Simulation summary

When ordered Li₀.₅Na₀.₅NbSe₃ (space group Amm2) is calculated with r²SCAN, the volume per atom is 34.4 Å³ per atom.
When ordered Cs₀.₅Rb₁.₅PtBi₂ (space group Amm2) is calculated with HSE06, the volume per atom is 39.3 Å³ per atom.
We ran r²SCAN on HfIr (space group P4/mmm) and found that its ΔE_f is -1.01 eV per atom. Experimentally, HfIr (phase not stated) has a formation enthalpy of -196.1 kJ/mol (crystal structure not reported).
We ran HSE12s on CuAgSc2S4 (space group P2221) (2 + 2 superlattice) and found that its calculated electronic band gap is 2.60 eV.
When Rb₂MnBr₄ (space group I4/mmm) is calculated with LDA (remark: not the ground state), the calculated electronic band gap is 0.39 eV.
We ran PET-OMat-S (machine-learned potential) on Cu₂GeTeSe₂ (space group Cmc2₁) and found that its volume per atom is 23.9 Å³ per atom.
We ran r²SCAN+rVV10 on Ti2PdIrSiGe (space group Pm) (1 + 1 superlattice) and found that its electronic density of states near the Fermi level (within about 0.4 eV) is 0.606 states/eV per atom.
When LaRhBN (space group P4/nmm) is calculated with vdW-DF-cx, the ΔE_f is -1.33 eV per atom.
When HfZr₂Rh₃ (space group Immm) is calculated with vdW-DF2, the electronic density of states near the Fermi level (within about 0.4 eV) is 0.538 states/eV per atom.
When CuNiZn2Ge (space group P2/c) (2 + 2 superlattice) is calculated with MACE-MPA-0 (machine-learned potential), the ΔE_f is -0.12 eV per atom.
When AgAlGaS₃Br (space group Pm) (2 + 2 superlattice) is calculated with MS2 (remark: doubtful: it includes the strain energy of another functional's geometry), the ΔE_f is -0.81 eV per atom.
We ran PBEsol on AgNi (space group Cmmm) and found that its volume per atom is 13.5 Å³ per atom.
We ran MACE-MPA-0+D3(BJ) (machine-learned potential) on RbAgCdSe₂ (space group I-4m2) and found that its volume per atom is 27.0 Å³ per atom.
When MgYCuP₂ (space group P3m1) is calculated with HSE12s, the calculated electronic band gap is 0.80 eV.
When Ca2Ni3CuSiGe (space group P3m1) (1 + 1 superlattice) is calculated with v2-sregTM, the electronic density of states near the Fermi level (within about 0.4 eV) is 0.508 states/eV per atom.
We ran HSE03 on Co₂GaGe (space group Fm-3m) and found that its electronic density of states near the Fermi level (within about 0.4 eV) is 0.271 states/eV per atom, its spin polarization near the Fermi level is -10.60 % and its maximum atom-resolved spin moment is 1.047 μ_B.
We ran vdW-DF-cx on rock-salt scandium nitride (space group Fm-3m) and found that its compression modulus is 209 GPa. In the lab, it shows a bulk modulus of 221 GPa (powder, synchrotron XRD in a diamond anvil cell to 53.9 GPa).
We ran PBEsol on HfTiO (space group P2/m) (1 + 1 superlattice) and found that its volume per atom is 13.5 Å³ per atom.
We ran B1WC on wurtzite MgSe (space group P63mc) and found that its calculated electronic band gap is 3.60 eV. Measurements on MgSe (zinc blende, F-43m) find a band gap of 4.05 eV (300 K).
We ran PBEsol on Ce2CuAgO2S2 (space group P-4m2) (1 + 1 superlattice) and found that its ΔE_f is -1.94 eV per atom.
We ran TASK on PtSnO (space group Pca2₁) and found that its calculated electronic band gap is 1.16 eV.
When BaCo₃Pb₂ (space group P6/mmm) is calculated with OFR2 (remark: doubtful: it includes the strain energy of another functional's geometry), the ΔE_f is 0.32 eV per atom.
We ran PET-OMAD-S+D3(BJ) (machine-learned potential) on ordered HgGeSe₀.₅S₀.₅ (space group Pmm2) (1 + 1 superlattice) and found that its volume per atom is 21.6 Å³ per atom.
We ran HSEsol on ST12 silicon and found that its calculated electronic band gap is 1.64 eV. As measured, Si (Fd-3m) has a band gap of 1.11 eV (indirect).